Computed values

Ti2PN (space group P4/mmm), at p = 9 GPa | DFT-LDA | calculated E_g 0.0 eV
FeCoS2 (space group Imm2) | MACE-MPA-0 (machine-learned potential) (remark: without LO-TO splitting) | ω_max(Γ) 294 cm⁻¹
PbSnSe2 (space group R-3m), lattice fixed to that of PbSnS2 | DFT (PBE) | average nearest-neighbor distance ⟨d_NN⟩ 2.942 angstrom | average Se-site bond length (6 nearest neighbors) 2.960 angstrom
Hf3S5Se (space group P3m1) | r2SCAN+D3(BJ)-ATM+SOC | m_e* 0.58 mₑ
AuAg12In3 (space group Pmmm), +0.8% uniaxial strain parallel to [010] | r2SCAN meta-GGA | length of lattice vector a 4.162 angstrom | b lattice parameter 5.960 angstrom | c lattice constant 11.72 angstrom | ρ_calc 10.49 g/cm^3 | average nearest-neighbor distance ⟨d_NN⟩ 2.913 angstrom | distance from silver to the closest atom in its first coordination shell 2.877 angstrom
HfTiO4 (space group P-4m2), on the lattice of HfZrO4 | HSE06 hybrid DFT | calculated lowest direct band-gap energy E_dir 3.671 eV
ReSb4 (space group P-1), +1% (100) biaxial strain | DFT (PBEsol) | electronic density of states near the Fermi level (within about 0.2 eV) 0.369 states/eV per atom | elastic strain energy 2.543 meV/atom | mean in-plane stress σ_∥ (positive = tensile) 1.524 GPa
cinnabar (HgS) | PET-OMat-S (machine-learned potential) | K_0 8 GPa; vs measured: bulk modulus = 19.4 GPa (powder, high-pressure X-ray diffraction to 20 GPa)
ZnSiO3 (space group Pnma) | MACE-MPA-0 (machine-learned potential) | K_0 233 GPa; vs measured: ZnSiO3 (high-pressure P21/c clinopyroxene): bulk modulus = 68 GPa (high-pressure phase, K0 referred to zero pressure)
Ti3Ta2Nb3C4 (space group P3m1), +3.6% (0001) biaxial strain | DFT (PBEsol) | atomic volume 14 Å^3/atom
Cu2InGaO4 (space group P-3m1) | DFT (PBE) | heat of formation -1.2 eV/atom
Zn3P2O8 (space group C2/c), -1.2% uniaxial strain along [001] | DFT (PBE) | length of lattice vector a 8.359 angstrom | b lattice parameter 5.687 angstrom | c lattice constant 15.43 angstrom | ρ_calc 3.608 g/cm^3 | average nearest-neighbor distance ⟨d_NN⟩ 1.636 angstrom | distance from phosphorus to the closest atom in its first coordination shell 1.528 angstrom; vs measured: Zn3P2O8 (C2/c): a = 8.14, b = 5.63, c = 15.04 Å (on the paper's own axes); unstrained Zn3P2O8 (monoclinic, C2/c): density = 3.83 g/cm³
TaMo (space group Cmmm) | SevenNet-l3i5 (machine-learned potential) | Voigt–Reuss–Hill shear modulus 49.46 GPa | E_VRH 138.4 GPa | Poisson's ratio (Voigt–Reuss–Hill average) 0.399 | isotropic aggregate V_P 4.665 km s⁻¹ | polycrystalline transverse sound velocity 1.913 km s⁻¹ | θ_D from elastic constants 250.6 K
Y2GeSiO7 (space group Cm), -0.5% (010) biaxial strain | r2SCAN meta-GGA | m_e* 0.49 mₑ
Pb2TiSnO6 (space group P4/mmm) | r2SCAN meta-GGA | calculated lowest direct band-gap energy E_dir 2.185 eV
PbSrZr2O6 (space group Cmmm), lattice fixed to that of BaSrZr2O6 | DFT (PBEsol) | calculated lowest direct band-gap energy E_dir 3.154 eV
ilmenite-type LiNbO3 | HSE06@PBE | calculated E_g 5.9 eV; vs measured: LiNbO3 (R3c): optical gap = 3.68 eV (direct, stoichiometric composition)
WMoS2Se2 (space group P3m1), -4.5% biaxial strain in the (0001) plane, other dimensions held | PBE+D3(BJ) | elastic strain energy 67.97 meV/atom | mean in-plane stress σ_∥ (positive = tensile) -14.42 GPa
cubic perovskite CsPbBr3, (001) in-plane biaxial strain of +1.5%, no out-of-plane cell relaxation | PET-MAD-S 1.6 (machine-learned potential) | elastic strain energy 2.990 meV/atom | mean in-plane stress σ_∥ (positive = tensile) 0.739 GPa
ordered CoCl1.5Br1.5, freestanding sheet | PET-OMat-S (machine-learned potential) | frequency of the lowest Γ-point optical mode (negative values denote imaginary frequencies) 85.32 cm⁻¹
PtNiAl3 (space group P3m1) | SevenNet-0 (machine-learned potential) | frequency of the lowest Γ-point optical mode (negative values denote imaginary frequencies) 110.0 cm⁻¹
CsBiO3 (space group Pm-3m), lattice fixed to that of RbBiO3 | DFT (PBEsol) | average nearest-neighbor distance ⟨d_NN⟩ 2.305 angstrom | average Cs-site bond length (12 nearest neighbors) 3.010 angstrom
Ge6SSe5 (space group C2/m) | PET-OMat-S (machine-learned potential) | atomic volume 22 Å^3/atom
ordered W0.75Mo0.25O3 (space group Pmm2) | DFT (PBEsol) (remark: doubtful) | orientationally averaged effective hole mass (harmonic average) 1.659 mₑ
FePtNi2 (space group Pmm2), +1.5% uniaxial strain parallel to [100] | LAK | calculated E_g 0.0 eV
Ag5As (space group R32), -0.8% (0001) biaxial strain | PBE+D3 | calculated E_g 0.0 eV
stishovite (SiO2) (space group P42/mnm), at 5 GPa | revPBE+D3(BJ) | atomic volume 8 Å^3/atom; vs measured: SiO2 (P42/mnm) at ambient pressure: volume = 7.75 Å³/atom (diffraction)
ordered Sn0.5Ge0.5O2 (space group P2_1/c), -1% (001) biaxial strain | HSE06@PBE | calculated lowest direct band-gap energy E_dir 2.966 eV
NaBiO2 (space group C2/c), +0.75% uniaxial strain parallel to [001] | HSE06@PBE | calculated E_g 1.9 eV
CuCoAl2 (space group Fm-3m) | DFT (PBEsol) | atomic volume 12 Å^3/atom
ordered In0.75Al0.25N (space group Pm), -1% uniaxial strain parallel to [100] | mBJ | m_e* 0.18 mₑ
Ba2TiNbO6 (space group P4/mmm), +1% uniaxial strain parallel to [100] | DFT (PBE) | total DOS at the Fermi energy 0.217 states/eV per atom | elastic strain energy 0.951 meV/atom | axial stress under uniaxial loading (tensile positive) 2.393 GPa